| Compound | Space group | System | Method | Remark | Result | expt. |
|---|---|---|---|---|---|---|
| W | Im-3m | - | DFT-PBE | - | bulk modulus 305 GPa | bulk modulus = 310 GPa (bcc) |
| Na2PbGeS4 | C2/m | - | PET-OMat-S (machine-learned potential) | - | volume 22.5 Å³ per atom | - |
| BiIn2GaSe6 | R3 | shear strain of +5.4% between the [11-20] and [0001] directions | DFT-PBE | - | energy relative to the unstrained cell 3.758 meV/atom; shear stress 0.809 GPa | - |
| Ge3Si3N8 | Pm | ε_[100] = +3%, uniaxial | DFT-PBE | - | longest distance from Si to its first shell of neighbours 1.789 Å; mean transverse strain -0.819 % | - |
| ZrMoTe4 | P2/m | - | r2SCAN+rVV10 | doubtful: it includes the strain energy of another functional's geometry | formation energy -0.52 eV per atom | - |
| In2AsP | P-4m2 | (001) biaxial strain, ε = -1.2% | PET-OMAD-S (machine-learned potential) | - | volume 26.5 Å³ per atom | - |
| CaIrO3-type MgGeO3 | - | - | SevenNet-l3i5+D3(BJ) (machine-learned potential) | - | energy relative to the C2/m structure 9.24 meV/atom | - |
| ZrPtSe4 | P2/c | +0.5% biaxial strain in the (100) plane | PBE+D3(BJ) | without LO-TO splitting | highest zone-center phonon 256 cm⁻¹ | - |
| Sc4S3Se3 | - | 2D sheet | DFT-PBEsol | doubtful: it includes the strain energy of another functional's geometry | formation energy -1.86 eV per atom | - |
| 2H-WSe2 | - | (0001) biaxial strain, ε = -1.2% | GFN1-xTB (tight binding) | - | volume 18.5 Å³ per atom | unstrained WSe2 (P63/mmc): volume = 20.15 Å³/atom (diffraction) |
| TaAg | Cmmm | - | MACE-MPA-0 (machine-learned potential) | - | bulk modulus 133 GPa | - |
| TiOsP | P-62m | - | vdW-DF2 | doubtful: the average over energy may be far from the value at the Fermi level itself, and can even change the other way | density of states within about 0.2 eV of the Fermi level 0.764 states/eV per atom | - |